DFT results

Q: What does r2SCAN meta-GGA give for KIF2 (P63/mmc, hexagonal) (+3% biaxial (10-10) strain at constant perpendicular cell length) (remark: without LO-TO splitting)?
A: The ω_max(Γ) is 456 1/cm.

Q: What does Stillinger-Weber (force field) give for Cd3Zn2Te5 (I-4m2, tetragonal) (remark: without LO-TO splitting)?
A: The ω_max(Γ) is 259 1/cm.

Task: estimate the r2SCAN meta-GGA result for CsK3Zn2Se4 (Cm, monoclinic) (remark: without LO-TO splitting).
Answer: ω_max(Γ) 220 1/cm

Task: estimate the r2SCAN meta-GGA result for KGaO2 (Pna21, orthorhombic) (lattice parameters set to KAlO2 values) (remark: without LO-TO splitting).
Answer: ω_max(Γ) 831 1/cm

Q: What does GGA-PBEsol give for MgSe (P42/mnm, tetragonal) (biaxially strained by +1.6% in the (100) plane) (remark: without LO-TO splitting)?
A: The ω_max(Γ) is 306 1/cm.

Q: What does GGA-PBEsol give for Pb6STe5 (P-3m1, trigonal) (remark: without LO-TO splitting)?
A: The ω_max(Γ) is 182 1/cm.

As measured, unstrained InS (Pnnm) has a highest zone-centre phonon of 317.6 cm⁻¹ (single crystal, 300 K, Raman scattering).
Q: What does r2SCAN meta-GGA give for InS (Pnnm, orthorhombic) (biaxially strained by +0.5% in the (100) plane) (remark: without LO-TO splitting)?
A: The ω_max(Γ) is 336 1/cm.

Task: estimate the r2SCAN meta-GGA result for In2AlP2As (Cm, monoclinic) (remark: without LO-TO splitting).
Answer: ω_max(Γ) 405 1/cm

Q: What does GGA-PBEsol give for LiTlGeF6 (P312, trigonal) (remark: without LO-TO splitting)?
A: The ω_max(Γ) is 579 1/cm.

Q: What does MACE-MPA-0 (machine-learned potential) give for MgHg3S4 (I-42m) (remark: without LO-TO splitting)?
A: The ω_max(Γ) is 303 1/cm.

Q: What does vdW-DF3-opt1 give for MnAl5 (P-62m) (+1% biaxial strain in the (0001) plane) (remark: without LO-TO splitting)?
A: The ω_max(Γ) is 408 1/cm.

Q: What does GGA-PBEsol give for VIn2F4 (I4/mmm, tetragonal) (remark: without LO-TO splitting)?
A: The ω_max(Γ) is 522 1/cm.

Task: estimate the HSE06 hybrid DFT result for KNa2TlBrCl3 (Pm, monoclinic) (biaxially strained by +3% in the (001) plane) (remark: without LO-TO splitting).
Answer: ω_max(Γ) 155 1/cm

Task: estimate the GGA-PBEsol result for Na2La4Ta2S11O (P1, triclinic) (at 3 GPa) (remark: without LO-TO splitting).
Answer: ω_max(Γ) 610 1/cm

Task: estimate the PET-OMat-S (machine-learned potential) result for Hg2SeS (C2/m, monoclinic) (remark: without LO-TO splitting).
Answer: ω_max(Γ) 317 1/cm

Task: estimate the HSE03 result for Ti2PdSi2 (Immm, orthorhombic) (remark: without LO-TO splitting).
Answer: ω_max(Γ) 504 1/cm

Q: What does GGA-PBEsol give for NbPd2Sn (Fm-3m, cubic) (remark: without LO-TO splitting)?
A: The ω_max(Γ) is 154 1/cm.

Task: estimate the GGA-PBEsol result for FeB-type TiSi (remark: without LO-TO splitting).
Answer: ω_max(Γ) 465 1/cm

Task: estimate the rVV10 result for Zr2SSe3 (P-1) (remark: without LO-TO splitting).
Answer: ω_max(Γ) 290 1/cm

As measured, LiO (P63/mmc) at ambient pressure has a highest zone-centre phonon of 790 cm⁻¹ (powder, Raman).
Q: What does GGA-PBEsol give for LiO (P42/mnm) (at 3 GPa) (remark: without LO-TO splitting)?
A: The ω_max(Γ) is 885 1/cm.

Task: estimate the r2SCAN meta-GGA result for RbKBr2F2 (Cmcm, orthorhombic) (remark: without LO-TO splitting).
Answer: ω_max(Γ) 295 1/cm

Q: What does GGA-PBEsol give for Na2Ga2S3Se (C2) (remark: without LO-TO splitting)?
A: The ω_max(Γ) is 365 1/cm.

Q: What does PET-OMAD-S (machine-learned potential) give for SnZr3CGe3 (P3m1, trigonal) (remark: without LO-TO splitting)?
A: The ω_max(Γ) is 662 1/cm.

Q: What does AM05 give for Mg4Au4GaHg3 (P-43m, cubic) (remark: without LO-TO splitting)?
A: The ω_max(Γ) is 239 1/cm.